{"compound": "Y3Cu", "space_group": "P4/mmm", "system": "(110) surface, 12.2 Å film", "method": "DFT-LDA", "electron work function [eV]": 2.43}
{"compound": "Ca2RuRhO6(110)", "space_group": "C2/m", "system": "thickness t = 5.9 Å", "method": "DFT (PBEsol)", "calculated E_gap [eV]": 0.00}
{"compound": "AgCuAl6", "space_group": "Fm-3m", "system": "neutral Cu on the Al site, supercell of 32 atoms", "method": "DFT (r2SCAN)", "mean outward NN displacement Δr around the defect [Å]": -0.047, "displacement d_max of the most displaced host atom [Å]": 0.079}
{"compound": "MnGa12", "space_group": "Im-3", "system": "substitutional Cu impurity at the Mn site, 1 in every 4 substituted", "method": "PET-OMat-S (machine-learned potential)", "substitutional energy [eV]": 0.43}
{"compound": "Mn2CoAl2B2", "space_group": "Cmmm", "system": "(100) surface, 7.1 Å film", "method": "r2SCAN+rVV10", "remark": "doubtful: it includes the strain energy of another functional's geometry", "surface energy σ [J m⁻²]": 2.96}
{"compound": "Ta6PdRhPt4", "space_group": "I4/mmm", "method": "MS0", "average volume per atom [Å³ per atom]": 15.6}
{"compound": "In3AsS3(010)", "space_group": "Cm", "system": "thickness t = 4.0 Å", "method": "DFT (PBEsol)", "surface energy σ [J m⁻²]": 0.30}
{"compound": "AlB2-type chromium diboride", "method": "r2SCAN+rVV10", "D(E) averaged from about 0.4 eV below to about 0.4 eV above EF [states/eV per atom]": 0.397, "electron spin polarization in an energy window around EF [%]": 63.19, "highest spin magnetic moment among all atomic sites [μB]": 2.048, "experimental value": "ordered moment = 0.5 μB (hexagonal C32 (AlB2-type), single crystal, for Cr, neutron scattering)"}
{"compound": "HfAgZn(110)", "space_group": "I4mm", "system": "thickness t = 10.8 Å", "method": "hybrid DFT (HSE06)", "electron work function [eV]": 4.01}
{"compound": "CaZrP", "space_group": "P4/nmm", "system": "(100) surface, 10.3 Å film", "method": "hybrid DFT (HSE06)", "electron work function [eV]": 3.46}
{"compound": "In4P3Sb", "space_group": "P1", "system": "neutral In vacancy defect (site 1 of 4), supercell of 32 atoms", "method": "DFT (r2SCAN)", "total magnetic moment per cell [μB]": 1, "highest spin magnetic moment among all atomic sites [μB]": 0.174}
{"compound": "V4Pt5Au(110)", "space_group": "P4/mmm", "system": "thickness t = 3.8 Å", "method": "hybrid DFT (HSE06)", "electron work function [eV]": 4.89}
{"compound": "Zn3SSe2", "space_group": "Cc", "method": "Stillinger-Weber (force field)", "average volume per atom [Å³ per atom]": 21.9}
{"compound": "Ba2LaZrO6", "space_group": "C2/m", "system": "neutral La on the Ba site, supercell of 30 atoms", "method": "MS1", "D(E) averaged from about 0.4 eV below to about 0.4 eV above EF [states/eV per atom]": 0.848}
{"compound": "Nb2Pt2Ag5Pd3", "space_group": "Cm", "method": "DFT (r2SCAN)", "crystal density [g/cm3]": 12.23, "average distance from each atom to its closest neighbor [Å]": 2.739, "lattice constant a [Å]": 8.055, "lattice parameter b [Å]": 7.577, "unit-cell parameter c [Å]": 6.698, "conventional unit-cell parameter β [°]": 107.6}
{"compound": "Ba6ZnIn3Ge4", "space_group": "C2", "method": "SOGGA", "calculated E_gap [eV]": 0.00}
{"compound": "MoBr2Cl2", "space_group": "C2/m", "method": "rVV10", "enthalpy of mixing ΔH_mix from the C2/m end members MoBr4 and MoCl4 [meV/atom]": -8.787, "ν (Hill average)": 0.308}
{"compound": "orthorhombic AgCNS", "space_group": "Pnnm", "system": "substitutional W impurity at the Ag site, 25% W doping", "method": "DFT (PBEsol)", "average distance from the dopant site to its nearest neighbor [Å]": 1.882, "ΔV/V (per-atom volumes) [%]": -17.56}
{"compound": "BaAgCrTe3(001)", "space_group": "P2_1/m", "system": "thickness t = 9.5 Å", "method": "DFT (r2SCAN)", "remark": "doubtful: it includes the strain energy of another functional's geometry", "surface energy σ [J m⁻²]": 0.32}
{"compound": "Co2NiAl(100)", "space_group": "I-4m2", "system": "thickness t = 7.3 Å", "method": "MACE-MPA-0 (machine-learned potential)", "surface energy σ [J m⁻²]": 2.22}
{"compound": "CrAl12", "system": "film with its surfaces parallel to the (001) planes, ~8 Å thick, outermost Al replaced by Si", "method": "hybrid DFT (HSE06)", "calculated E_gap [eV]": 0.00}
{"compound": "Ni7Au2", "space_group": "P-31m", "method": "DFT (r2SCAN)", "lattice constant a [Å]": 4.534, "unit-cell parameter c [Å]": 6.222}
{"compound": "manganese(II) pyroarsenate", "space_group": "C2/m", "method": "PBEsol+SOC", "remark": "not the ground state", "highest spin magnetic moment among all atomic sites [μB]": 4.494, "largest orbital moment magnitude on any atom [μB]": 0.000}
{"compound": "vacancy-ordered double perovskite cesium hexabromohafnate(111)", "space_group": "Fm-3m", "system": "thickness t = 6.2 Å", "method": "DFT (r2SCAN)", "valence band maximum below the vacuum level [eV]": 6.62}